First-principles data

trigonal CGaTaZr (P-3m1); PET-MAD-S 1.6 (machine-learned potential); single-crystal elastic constant C44: 124.4 GPa; Voigt-Reuss-Hill Poisson ratio ν_VRH: 0.234; v_L (polycrystal): 5.597 km/s; transverse acoustic velocity v_T in polycrystalline form: 3.300 km/s; θ_D from elastic constants: 436.2 K
rhombohedral Na3Te4V (R3m), pressure: 6 GPa; PBEsol; lattice constant a: 10.33 Å; unit-cell parameter c: 6.321 Å; calculated density: 5.378 g cm⁻³; average nearest-neighbour interatomic distance: 2.685 Å; minimum first-shell distance around V: 2.492 Å; longest V bond length in the first coordination shell: 2.493 Å
rhombohedral Br6MnSr2 (R-3); LDA; maximum spin magnetic moment on a single atom: 4.267 μB
monoclinic Cr2Mo5 (C2/m); HSE06; electronic DOS in a window of about ±0.2 eV centered on the Fermi energy: 0.461 states/eV per atom; Voigt–Reuss–Hill shear modulus: 134.6 GPa; VRH-averaged elastic modulus E: 348.8 GPa; Voigt-Reuss-Hill Poisson ratio ν_VRH: 0.295; v_L (polycrystal): 6.916 km/s; transverse acoustic velocity v_T in polycrystalline form: 3.727 km/s
monoclinic C7H4Cl2O (P21), pressure: 4 GPa; r2SCAN+D3(BJ) (remark: without LO-TO splitting); ω_max(Γ): 3245 cm-1
cubic HgSe (I-43m); r2SCAN+rVV10; atomic volume: 37.4 Å3/atom; vs expt.: HgSe (F-43m): volume = 28.15 Å³/atom (diffraction)
tetragonal FePd6Ru (P4/mmm); MACE-MPA-0 (machine-learned potential); atomic volume: 14.9 Å3/atom
Ru2AgCu5 (P3m1); LDA (remark: doubtful: it includes the strain energy of another functional's geometry); ΔH_f: 0.26 eV/atom
monoclinic As3Ga2K2 (P21/c); LDA; harmonic mean of the directional hole effective masses: 0.350 m_0
orthorhombic Pb2S3TeZn2 (Amm2), using the Pb2Cd2S3Te cell parameters; HSE06; calculated direct band gap: 1.988 eV; harmonic mean of the directional hole effective masses: 0.792 m_0
tetragonal Au2BaF2S2Sr (P4mm); SCAN; calculated direct band gap: 0.650 eV
MnPt9Au2 (P4/mmm); r²SCAN; electronic DOS in a window of about ±0.4 eV centered on the Fermi energy: 0.808 states/eV per atom; spin polarization around the Fermi energy: 2.59 %; maximum spin magnetic moment on a single atom: 4.123 μB
tetragonal Ga4La2NOSi4 (P4/mmm); PBEsol; electronic DOS in a window of about ±0.4 eV centered on the Fermi energy: 0.467 states/eV per atom
rhombohedral Ag2Cl6KP (R3), ε_biax = +3% in the (0001) plane, all other strains zero; HSE06; calculated bandgap energy: 3.89 eV
CaNS3 (R-3); HLE17; electronic DOS in a window of about ±0.2 eV centered on the Fermi energy: 0.177 states/eV per atom
δ-Al3Pd2, +1% [1-100] uniaxial strain; r²SCAN; atomic volume: 16.0 Å3/atom